## orthorhombic GeSe₂ [Ibam, no. 72], constrained to the SiSe₂ lattice
r2SCAN+D3(BJ) results
reciprocal of the direction-averaged inverse hole effective mass: 1.452 m_0

## monoclinic Mn₅Fe₅B₄Si₂ [Cm, no. 8]
PET-OMat-S (machine-learned potential) results
shear modulus (VRH average): 123.0 GPa
Hill-averaged Young's modulus: 305.3 GPa

## tetragonal Pb₂TiMnO₆ [P4/mmm, no. 123]
PBE results
remark: doubtful
degree of spin polarisation around E_F: 92.24 %

## MgZnSn2O6 [Pm], +0.5% uniaxial strain along [010]
rigid-ion Morse (force field) results
energy difference ΔE with respect to the unstrained lattice: 0.086 meV per atom
uniaxial stress (tension positive): 0.519 GPa

## rhombohedral YTiO₃ [R3̄c, no. 167]
PBEsol+U results
net magnetization: 0.2 μB/atom
experiment: YTiO3 (phase not stated): saturation moment per atom 0.168 μB (4.2 K, b and c are easy axes, magnetization)

## AlTaO4 [I-4m2]
PBE results
calculated minimum direct band gap: 2.556 eV

## monoclinic HfSSe [P2₁/m, no. 11]
GW (G0W0 from PBE) results
calculated minimum direct band gap: 1.463 eV

## rhombohedral SnGe₂Sb₂Te₆ [R3m, no. 160]
rSCAN results
D(E) averaged from about 0.4 eV below to about 0.4 eV above E_F: 0.225 states/eV per atom

## SrTiO3 [P4mm]
r²SCAN results
remark: doubtful: two programs disagree under PBEsol
signed birefringence (n_ε − n_ω): -0.038
experiment: SrTiO3 (phase not stated): size of the birefringence 0.0024 (single crystal, fully 18O-substituted, approximate low-temperature maximum, under 1.40 kV/cm along [110], rotating analyzer)

## L10 CoNi
r²SCAN results
v_L (polycrystal): 6.131 km s⁻¹
speed of sound (shear waves, polycrystal): 3.162 km s⁻¹
Debye temperature (elastic): 479.5 K

## MnCoNi2 [Pmmm], +1% uniaxial strain along [100]
MEAM (force field) results
V/N: 11 Å³/atom

## orthorhombic V₃NbC₄ [Cmmm, no. 65]
r²SCAN results
formation energy: -0.6 eV atom⁻¹

## cubic BaSnO₃
GW (G0W0 from PBE) results
calculated VBM–CBM gap: 2.2 eV
experiment: band gap 2.95 eV (cubic perovskite, single crystal, optical transmission)

## cubic perovskite PbSnO₃
PBE results
compression modulus: 146 GPa

## tetragonal CdMnSe₂ [I4̄2d, no. 122]
r²SCAN results
largest local magnetic moment (spin contribution): 4.330 μB

## rhombohedral ordered Mg₀.₂₅Cd₀.₇₅S [R3m, no. 160]
PBEsol results
unit cell dimension a: 4.095 Å
lattice constant c: 40.03 Å
density ρ: 4.197 g/cm3
mean nearest-neighbor separation: 2.494 Å
minimum first-shell distance around Mg: 2.442 Å
first-shell Mg bond distance (max.): 2.471 Å